Simulation summary

IrNi3Si8 [P4/mmm] was studied in DFT (PBE), where its average DOS within approximately ±0.4 eV of the Fermi level equals 0.219 states/eV per atom.
α-Ti [P63/mmc] (+4.5% uniaxial strain along [11-20]) was studied in DFT (PBEsol), where its lattice constant c equals 4.509 Å, its density ρ equals 4.736 g/cc, its average distance from each atom to its closest neighbor equals 2.805 Å, its shortest center-to-vertex distance in the Ti coordination polyhedron equals 2.805 Å, its maximum first-shell Ti–neighbour separation r_max equals 3.027 Å and its average transverse strain equals -1.739 %. Measurements on unstrained Ti (A3 (hcp), P63/mmc) find a = 2.95, c = 4.688 Å. Measurements on unstrained Ti (P63/mmc) find a density of 4.5 g/cm³ (298 K).
Within r2SCAN meta-GGA, a sheet of ScSb3Se3Te3 is found to have an electron affinity χ of 4.43 eV.
GeSiO4 [P21] was studied in DFT (PBEsol), where its shortest center-to-vertex distance in the Ge coordination polyhedron equals 1.742 Å and its maximum first-shell Ge–neighbour separation r_max equals 1.755 Å.
WMo2S6 [Cm] (-1.5% uniaxial strain along [010]) was studied in PBE+D3(BJ), where its energy relative to the unstrained structure equals 2.940 meV atom⁻¹ and its uniaxial stress σ (positive in tension) equals -3.561 GPa.
Within TPSS, CsCl-type CoFe is found to have a volume per atom of 11.2 Å³ per atom. In the lab, it shows a volume of 11.66 Å³/atom (diffraction).
Within PET-OMat-S (machine-learned potential), Ta5V2C6Si [R3m] is found to have a wavenumber of the lowest-lying optical phonon at the Brillouin zone centre (negative if imaginary) of 42.72 1/cm.
BaPbHf2O6 [P4/mmm] (at 10 GPa) was studied in DFT (PBEsol), where its electron effective mass m* equals 0.82 m_0.
TaW [Cmmm] (-2.25% uniaxial strain along [001]) was studied in DFT (PBE), where its maximum first-shell Ta–neighbour separation r_max equals 2.844 Å and its average transverse strain equals 0.879 %.
Within revPBE, ScInN2 [P3m1] (remark: doubtful) is found to have a mh* (harmonic average over directions) of 1.191 m_0.
CoPtNi2Si4 [Pm] (+2.4% biaxial strain in the (001) plane) was studied in SevenNet-0 (machine-learned potential), where its energy relative to the unstrained structure equals 8.287 meV atom⁻¹ and its average in-plane stress (tensile positive) equals 4.190 GPa.
Ge3As4 [P63/m] was studied in DFT (PBEsol), where its volume per atom equals 26.3 Å³ per atom.
Cs2AgCrCl6 [P-3m1] (+1% uniaxial strain along [11-20]) was studied in DFT-LDA, where its net spin moment equals 0.30 μ_B/atom.
LaLuS3 [C2/m] was studied in DFT (PBEsol), where its volume per atom equals 23.7 Å³ per atom.
Within DFT (PBEsol), B2 MgSc [Pm-3m] (-1% uniaxial strain along [110]) is found to have a volume per atom of 22.5 Å³ per atom.
Within DFT (PBE), TaNbC2 [P-6] (-2% biaxial strain in the (10-10) plane) is found to have a calculated band gap Eg of 0.00 eV.